{"compound": "scheelite ZrGeO₄", "experimental value": "volume = 10.41 Å³/atom (diffraction)", "method": "r²SCAN+rVV10", "volume [Å³ per atom]": 10}
{"compound": "zinc-blende InP", "space_group": "F-43m", "experimental value": "volume = 25.41 Å³/atom (diffraction)", "method": "r2SCAN", "volume [Å³ per atom]": 26}
{"compound": "Mg1 Na1 Pb1 Tl1", "space_group": "F-43m, #216", "method": "PBEsol", "fully quasi-harmonic average linear thermal expansivity at 300 K using the PBEsol functional [×10⁻⁶ K⁻¹]": 35.5, "fraction of the positive thermal expansion canceled by negative-Grüneisen modes at 300 K (PBEsol) [%]": 0.0, "adiabatic temperature rise per unit pressure at 300 K (PBEsol) [K/GPa]": 16.2}
{"compound": "Ge2 Ir2 La1", "space_group": "P4/nmm, #129", "method": "r2SCAN", "formation energy from the elements [eV/atom]": -0.9}
{"compound": "La1 P1 S3 Se1", "space_group": "I4₁cd, #110", "method": "r²SCAN+rVV10", "formation energy from the elements [eV/atom]": -1.3}
{"compound": "Mg3Ag12Cd3Al2", "space_group": "R32", "system": "wavelength: 633, thickness: 10", "method": "PBEsol, for the best-conducting or the mean polarisation", "lowest plasmon excitation energy (polarization-averaged or polarized along the best-conducting direction) [eV]": 7.86}
{"compound": "Au3 Bi1 Ca2", "space_group": "Pmm2, #25", "method": "r2SCAN", "net magnetization [μ_B/atom]": 0.0}
{"compound": "As2 Be2 Ca1", "space_group": "P-3m1, #164", "method": "r²SCAN+rVV10", "theoretical Kane energy at the minimum direct band gap [eV]": 0.41}